## VPdGe (Pnma)
PBEsol results
bulk modulus B0: 162 GPa

## V3PtC2 (P63/mmc)
r2SCAN results
bulk modulus B0: 266 GPa

## Ca5LaCo6N6 (C222)
r2SCAN results
bulk modulus B0: 106 GPa

## Cs3In5Ga4 (I-4m2)
r2SCAN+rVV10 results
bulk modulus B0: 33 GPa

## Co3Cu5 (R-3m)
r2SCAN results
bulk modulus B0: 176 GPa

## alpha-PbO2-type GeO2 (Pbcn)
r2SCAN results
bulk modulus B0: 263 GPa
experiment: bulk modulus 256 GPa (powder, diamond-anvil X-ray diffraction)

## ScIrH3 (P4/mbm)
r2SCAN results
bulk modulus B0: 149 GPa

## InSnAs (P-3m1)
r2SCAN+rVV10 results
bulk modulus B0: 50 GPa